DFT results

Within r²SCANh, scheelite-type CaMoO4 (remark: without LO-TO splitting) is found to have a highest Γ-point phonon frequency of 916 cm^-1. In experiments on it, the highest zone-centre phonon is 880 cm⁻¹ (scheelite, powder, Raman).

NaZnAsO4 (space group P63) was studied in r²SCANh (remark: without LO-TO splitting), where its highest Γ-point phonon frequency equals 913 cm^-1.